PrB4 (P4/mbm): calculated and measured properties

Lattice constant c
- calculated, PBEsol: 4.037 Å
- lab: 4.119 Å (tetragonal MB4 type, single crystal, 298 K)
- lab: 4.11 Å (tetragonal, UB4 type, X-ray diffraction)
- lab: 4.116 Å
- lab: 4.121 Å (UB4 type)

Lattice constant a
- calculated, PBEsol: 7.113 Å
- lab: 7.2 Å (tetragonal, UB4 type, X-ray diffraction)

Net moment
- calculated, PBEsol: 0.376 μB/atom
- calculated, rMS-RPBEl: 0.405 μB/atom
- calculated, r2SCAN+SOC: 0.412 μB/atom
- calculated, HSE06: 0.407 μB/atom
- lab: 0.42 μB (saturation moment per atom, magnetization)